CoKO2 in Cmme, (001) biaxial strain, ε = +1% | LDA | lattice constant a: 5.267 Å | lattice constant b: 5.269 Å | lattice constant c: 7.662 Å | density: 4.062 g/cm³ | mean distance to the nearest neighbour: 2.018 Å | shortest distance from O to its first shell of neighbours: 1.723 Å; vs measured: unstrained CoKO2 (tetragonal, P4/nmm): density = 3.65 g/cm³ (powder, directly measured, not X-ray density)
BiK2Pb3 in R-3m | r²SCAN | lattice constant a: 6.637 Å | lattice constant c: 16.82 Å | density: 7.055 g/cm³ | mean distance to the nearest neighbour: 3.522 Å
beta-plumbic oxide | GGA-PBEsol | lattice constant a: 4.999 Å | lattice constant c: 3.416 Å | density: 9.307 g/cm³ | mean distance to the nearest neighbour: 2.174 Å; vs measured: a = 4.956, c = 3.388 Å (plattnerite (tetragonal, C4)), density = 9.4 g/cm³ (298 K)
ScGaTa2O8 in Imm2 | GGA-PBE | lattice constant a: 6.686 Å | lattice constant b: 6.753 Å | lattice constant c: 6.229 Å | density: 7.139 g/cm³ | mean distance to the nearest neighbour: 1.987 Å | shortest distance from Ta to its first shell of neighbours: 1.935 Å
Cd5MgSe3Te3 in P3m1, [0001] axis strained uniaxially by +1% | GGA-PBEsol | lattice constant a: 4.428 Å | lattice constant c: 21.97 Å | density: 5.367 g/cm³ | mean distance to the nearest neighbour: 2.700 Å | shortest distance from Se to its first shell of neighbours: 2.637 Å | longest distance from Se to its first shell of neighbours: 2.683 Å
C5HfNb2Ta2 in Cm, (001) biaxial strain, ε = -0.8% | GGA-PBEsol | lattice constant a: 10.05 Å | lattice constant b: 4.429 Å | lattice constant c: 7.054 Å | density: 11.81 g/cm³ | mean distance to the nearest neighbour: 2.211 Å | shortest distance from Nb to its first shell of neighbours: 2.215 Å
Cd2ZnCl6 in C2/m, +0.8% biaxial strain in the (010) plane | PBE+D3(BJ) | lattice constant a: 11.99 Å | lattice constant b: 3.730 Å | lattice constant c: 10.53 Å | density: 3.850 g/cm³ | mean distance to the nearest neighbour: 2.556 Å | shortest distance from Cd to its first shell of neighbours: 2.637 Å
Sn2ZrTiO6 in Pmm2 | GGA-PBE | lattice constant a: 3.955 Å | lattice constant b: 7.841 Å | lattice constant c: 4.661 Å | density: 5.428 g/cm³ | mean distance to the nearest neighbour: 2.004 Å | shortest distance from Ti to its first shell of neighbours: 1.717 Å
ordered CdSe0.25S0.75 in P-43m | r²SCAN | lattice constant a: 5.941 Å | density: 4.947 g/cm³ | mean distance to the nearest neighbour: 2.563 Å
Ti5NbN6 in P-3m1 | r²SCAN | lattice constant a: 3.010 Å | lattice constant c: 14.88 Å | density: 5.921 g/cm³ | mean distance to the nearest neighbour: 2.125 Å
GeO8SiSn2 in Pmmm, (001) biaxial strain, ε = +1% | GGA-PBEsol | lattice constant a: 3.036 Å | lattice constant b: 6.478 Å | lattice constant c: 6.512 Å | density: 6.043 g/cm³ | mean distance to the nearest neighbour: 1.917 Å | shortest distance from Sn to its first shell of neighbours: 1.974 Å
Sb2Te3 (diantimony tritelluride) in R-3m, (0001) biaxial strain, ε = -3% | PBE+D3(BJ) | lattice constant a: 4.144 Å | lattice constant c: 30.83 Å | density: 6.806 g/cm³ | mean distance to the nearest neighbour: 3.010 Å | shortest distance from Sb to its first shell of neighbours: 2.981 Å | longest distance from Sb to its first shell of neighbours: 3.128 Å; vs measured: unstrained Sb2Te3 (Bi2Te3-type rhombohedral, R-3m): a = 4.267, c = 30.451 Å (300 K, hexagonal setting, neutron powder diffraction); unstrained Sb2Te3 (R-3m): density = 6.5 g/cm³ (300 K)
NiAl (nickel monoaluminide) in C2/m | r²SCAN | lattice constant a: 11.11 Å | lattice constant b: 2.702 Å | lattice constant c: 5.045 Å | density: 5.838 g/cm³ | mean distance to the nearest neighbour: 2.439 Å | β of the conventional cell: 105.1 °; vs measured: NiAl (Pm-3m): density = 5.86 g/cm³
AgO5SeV in Pbcm | GGA-PBEsol | lattice constant a: 3.953 Å | lattice constant b: 20.36 Å | lattice constant c: 5.255 Å | density: 4.990 g/cm³ | mean distance to the nearest neighbour: 1.780 Å | shortest distance from V to its first shell of neighbours: 1.620 Å
orthorhombic nickel monogermanide | GGA-PBE | lattice constant a: 5.400 Å | lattice constant b: 3.478 Å | lattice constant c: 5.850 Å | density: 7.938 g/cm³ | mean distance to the nearest neighbour: 2.355 Å | shortest distance from Ni to its first shell of neighbours: 2.355 Å; vs measured: a = 5.381, b = 3.428, c = 5.811 Å (diffraction, on the paper's own axes)
CdPb3S4 in R-3m | GGA-PBE | lattice constant a: 4.159 Å | lattice constant c: 40.70 Å | density: 7.046 g/cm³ | mean distance to the nearest neighbour: 2.916 Å | shortest distance from Pb to its first shell of neighbours: 2.981 Å | longest distance from Pb to its first shell of neighbours: 2.995 Å
ordered Sn0.125Si0.875C in R3m | GGA-PBE | lattice constant a: 3.157 Å | lattice constant c: 62.22 Å | density: 3.817 g/cm³ | mean distance to the nearest neighbour: 1.904 Å
InMn12Sn11Tm2 in P-6m2 | GGA-PBE | lattice constant a: 5.435 Å | lattice constant c: 18.04 Å
CdF4Pb in R-3m | GGA-PBE | lattice constant a: 4.084 Å | lattice constant c: 19.68 Å | density: 6.933 g/cm³ | mean distance to the nearest neighbour: 2.408 Å
NbSbTe4, two-dimensional structure | GGA-PBEsol | lattice constant a: 3.676 Å | lattice constant b: 6.175 Å | mean distance to the nearest neighbour: 2.863 Å | height between the outermost atoms: 4.744 Å | shortest distance from Sb to its first shell of neighbours: 2.916 Å | longest distance from Sb to its first shell of neighbours: 3.281 Å
Sn2Te8TiZr in P2/m, (100) biaxial strain, ε = +1.6% | PBE+D3(BJ) | lattice constant a: 7.217 Å | lattice constant b: 3.921 Å | lattice constant c: 12.70 Å | density: 6.458 g/cm³ | mean distance to the nearest neighbour: 2.849 Å | shortest distance from Ti to its first shell of neighbours: 2.745 Å
HoO6Sr2V in Fm-3m | PBE+U | lattice constant a: 8.189 Å
InBN2 in P3m1 | GGA-PBEsol | lattice constant a: 3.039 Å | lattice constant c: 5.188 Å | density: 6.150 g/cm³ | mean distance to the nearest neighbour: 1.702 Å
CaFe2S4 in I41/amd, at 3 GPa | GGA-PBE | lattice constant a: 6.510 Å | lattice constant c: 11.47 Å | density: 3.827 g/cm³ | mean distance to the nearest neighbour: 2.356 Å | shortest distance from S to its first shell of neighbours: 2.316 Å | longest distance from S to its first shell of neighbours: 2.331 Å